First-principles data

1. monoclinic In6 S2 Se3 Te1 [Cm], neutral In vacancy (site 2 of 6), pure-element reservoirs, 36-atom supercell: r²SCAN+D4+SOC (remark: doubtful: it includes the strain energy of another functional's geometry) formation energy 2.70 eV
2. monoclinic Li5 Nb1 O5 [C2/c], neutral Li vacancy (site 1 of 3), supercell of 44 atoms: vdW-DF-cx calculated largest gap near E_F 3.847 eV, calculated occupied-unoccupied gap 0.000 eV
3. monoclinic Ga1 Nb5 Sn2 [C2/c], (100) slab, thickness t = 10.6 Å: BEEF-vdW calculated energy band gap 0.00 eV [observed: bulk Ga1 Nb5 Sn2 (I4/mcm): band gap = 0 eV (a metal, no gap)]
4. hexagonal Ag1 Al6 Cu3 Sc2 [P-6m2]: PET-OMAD-S (machine-learned potential) polycrystalline transverse sound velocity 3.645 km/s, Debye temperature (elastic) 477.5 K
5. CaY4Rh5 [P4/mmm]: DFT-LDA (remark: doubtful: it includes the strain energy of another functional's geometry) formation energy per atom -0.71 eV atom⁻¹
6. cubic Ag3 In1 Se4 Ti1 [P-43m], neutral Ag-on-Ti antisite, supercell of 36 atoms: TPSSh calculated largest gap near E_F 0.998 eV, total magnetization of the cell 3 μ_B, largest single-site spin moment (m_max) 0.191 μ_B
7. monoclinic Ag1 Ca1 La1 Te3 [P21/m], (010) slab, thickness t = 10.8 Å: PBEsol+D3(BJ) (remark: doubtful: it includes the strain energy of another functional's geometry) surface energy γ 1.05 J/m2
8. Ca2AlF8, (100) film, about 13 Å thick (on the ordered crystal's own axes), with Sr for the outermost Ca: SG4 density of states within about 0.2 eV of the Fermi energy 1.021 states/eV per atom
9. Sc2InAlN4 [P4mm], (110) surface, 11.1 Å film: HSE06 hybrid DFT average nearest-neighbour interatomic distance 2.106 Å, film thickness (nucleus to nucleus) 9.142 Å, shortest interatomic distance d_min 1.992 Å
10. orthorhombic Cu1 Na1 Te3 Zr1 [Pnma]: HSE06 hybrid DFT calculated energy band gap 0.66 eV
11. trigonal Al5 As1 In1 N5 [P3m1]: PBEsol+D3(BJ) density of states within about 0.4 eV of the Fermi energy 0.116 states/eV per atom
12. Ag2Zn2InGaS6 [P1]: DFT-LDA volume per atom 20.6 Å³ per atom
13. Zr4PdAu [P4/mmm], neutral Au-on-Pd antisite, 24-atom cell, from the pure elements: HSE06 hybrid DFT (remark: doubtful: it includes the strain energy of another functional's geometry) formation energy 0.49 eV
14. monoclinic Ca5 In2 [C2/c]: r2SCAN meta-GGA (remark: doubtful: a label or description may not fit the structure that was computed) a-axis lattice constant 10.77 Å
15. monoclinic Ca5 Mg1 S6 [C2/m], (010) slab, thickness t = 17.7 Å: r2SCAN meta-GGA calculated energy band gap 2.73 eV
16. Pb3CdSeTe3 [Amm2]: DFT (PBEsol) volume per atom 30.7 Å³ per atom
17. orthorhombic Nb2 Si6 Ti1 [C222]: SG4 formation energy per atom -0.76 eV atom⁻¹
18. RbTl2InBr4 [P2/m], neutral Tl vacancy (site 2 of 2), 32-atom cell: mBEEF calculated largest gap near E_F 2.368 eV, calculated occupied-unoccupied gap 0.000 eV
19. 3R-CuCNS, I replacing S, substituted fraction x = 1/8: HSE06 hybrid DFT calculated largest gap near E_F 1.908 eV, calculated occupied-unoccupied gap 1.908 eV, total magnetization of the cell 1 μ_B, largest single-site spin moment (m_max) 0.469 μ_B [observed: CuCNS (β, R3m): optical gap = 3.6 eV (p-type, absorption edge at 345 nm, diffuse reflectance)]
20. hexagonal In3 Zn2 [P63/mmc], Hg replacing In (10-fold site), substituted fraction x = 1/18: r2SCAN meta-GGA a-axis lattice constant 4.485 Å, c-axis length 12.86 Å, average distance from the dopant site to its 10 nearest neighbors 3.094 Å, ΔV/V (per-atom volumes) -0.388 %
21. hexagonal Al1 C2 Ge1 Nb4 [P-6m2]: r²SCAN+D3(BJ)-ATM volume per atom 14.3 Å³ per atom
22. tetragonal Cu1 Nb2 Ti1 [P4mm], Mo replacing Ti, substituted fraction x = 1/8: BEEF-vdW (remark: doubtful: it includes the strain energy of another functional's geometry) energy of substitution 0.32 eV
23. cubic ordered SrMg0.5Zn0.5 [Fm-3m]: HSE12 density of states within about 0.4 eV of the Fermi energy 0.654 states/eV per atom
24. tetragonal C1 Hf1 N2 Zr2 [I4/mmm]: rev-vdW-DF2 density of states within about 0.4 eV of the Fermi energy 0.259 states/eV per atom